Compound; Symmetry; Method; Volume per atom [Å^3/atom]; lab value
B2 CoAl; Pm-3m; PBEsol, at 300 K with vibrations, on the crystal relaxed again in that; 11.4; -
AlClO; Pmmn; PBEsol; 15.9; volume = 16.71 Å³/atom (diffraction)
ilmenite FeO3Ti; -; r2SCAN; 10.3; volume = 10.53 Å³/atom (diffraction)
zircon-type O4VY; -; PBEsol; 13.1; volume = 13.28 Å³/atom (diffraction)